Task: estimate the DFT (PBEsol) result for an atomically thin sheet of InS.
Answer: IP 6.40 eV

Task: estimate the PET-OMat-S+D3(BJ) (machine-learned potential) result for a neutral W-on-Mo antisite (next to 6 S) in W2Mo2S7Se in Pm (24-atom cell, from the pure elements).
Answer: formation energy 0.19 eV

Q: What does DFT (PBE) give for a (010) slab of ordered Hf0.5Zr0.5O2 in Pc (film 15.2 angstroms in thickness)?
A: The IP is 7.02 eV.

Q: What does DFT (PBEsol) give for a neutral N interstitial in LiYAgP2 in P2/m (30-atom cell, from the pure elements)?
A: The formation energy is 0.85 eV.

Task: estimate the PBE+D3(BJ) result for a sheet of InGaS2 in R3m (4 layers) (remark: doubtful).
Answer: IP 6.25 eV

Q: What does DFT-LDA give for a Ga_Pt center (next to 3 S and 3 Te) in Pt2S2SeTe in P3m1 (dopant: Ga, 25%) (remark: doubtful: the average over energy may be far from the value at the Fermi level itself, and can even change the other way)?
A: The DOS within ~0.4 eV of E_F is 0.275 states/eV per atom.

Task: estimate the HSE06 hybrid DFT result for an atomically thin sheet of BiSb5Se9.
Answer: electron affinity 4.71 eV

Q: What does DFT-LDA give for SnPb2Si3Ge6 in Cm?
A: The DOS within ~0.4 eV of E_F is 0.068 states/eV per atom and the mixing energy relative to SnSiGe2 and PbSiGe2 in the Cm structure is 2.904 meV per atom.

Q: What does MACE-MPA-0 (machine-learned potential) give for an atomically thin sheet of InP in P4/nmm (4-layer-thick film) (remark: doubtful: it includes the strain energy of another functional's geometry)?
A: The cleaving energy is -0.25 J/m^2.

Task: estimate the DFT (PBE) result for PbSn3PdFe in C2.
Answer: computed electronic band gap 0.00 eV

Q: What does PBE+D3(BJ) give for an atomically thin sheet of PbSiN2 in P3m1 (1-layer) (remark: doubtful)?
A: The electron affinity is 4.64 eV.

Q: What does PBEsol+D3 give for an atomically thin sheet of SnSSe in C2/m (3-layer-thick film)?
A: The IP is 6.28 eV.

Q: What does r2SCAN meta-GGA give for a (110) slab of tetragonal zircon VBiO4 in I41/amd (film 10.5 angstroms in thickness) (remark: doubtful: it includes the strain energy of another functional's geometry)?
A: The specific surface energy is 0.58 J/m^2.

Task: estimate the DFT (PBE) result for a (001) slab of ordered Ge0.5Si0.5O2 in P21 (film 14.3 angstroms in thickness).
Answer: specific surface energy 1.41 J/m^2

Task: estimate the DFT-LDA result for a (110) slab of L10 AuPd in P4/mmm (film 12.0 angstroms in thickness).
Answer: specific surface energy 1.96 J/m^2

Task: estimate the DFT (PBE) result for the (110) surface of HfTaC2 in P4/mmm (4.5 Å film).
Answer: DOS within ~0.2 eV of E_F 0.287 states/eV per atom

Q: What does DFT (PBE) give for a (100) slab of W2Ta in Fmmm (film 8.0 angstroms in thickness) (remark: doubtful: the cells may differ in a second way, such as a distortion that only some of them made, so their differences needn't come from the stated change)?
A: The DOS within ~0.2 eV of E_F is 0.981 states/eV per atom.

Q: What does r2SCAN meta-GGA give for the (001) surface of bcc Fe in Im-3m (11.3 Å film)?
A: The DOS within ~0.2 eV of E_F is 0.604 states/eV per atom, the spin polarization ratio near the Fermi energy is -61.52 % and the maximum local spin moment is 3.159 Bohr magnetons.

Q: What does r2SCAN meta-GGA give for a (010) slab of SnPbS2 in Amm2 (film 4.1 angstroms in thickness)?
A: The average nearest-neighbor distance ⟨d_NN⟩ is 2.619 Å, the separation of the film's two opposite outermost atomic planes is 3.501 Å and the shortest nearest-neighbor distance is 2.550 Å.

Task: estimate the r2SCAN meta-GGA result for AlScO3 in Cm (remark: doubtful: it includes the strain energy of another functional's geometry).
Answer: formation energy from the elements -3.47 eV per atom

Q: What does PBE+D3(BJ) give for an atomically thin sheet of ordered W0.5Mo0.5S2 in Cm (2-layer-thick film)?
A: The cleaving energy is 0.57 J/m^2.

Task: estimate the PBE+D3(BJ) result for an atomically thin sheet of ZrAsBr in P3m1 (1-layer).
Answer: formation energy from the elements -0.90 eV per atom

Task: estimate the GLLB-SC result for a (110) slab of zircon-type ZrSiO4 (film 4.7 angstroms in thickness).
Answer: computed electronic band gap 7.22 eV
In experiments on bulk ZrSiO4 (body-centred tetragonal, I41/amd), the band gap is 6.5 eV (approximate experimental value).

Task: estimate the DFT (PBE) result for pyrite-type NiAs2 in Pa-3.
Answer: atomic volume 16.2 A^3/atom
Experiment gives it a volume of 16.01 Å³/atom (diffraction).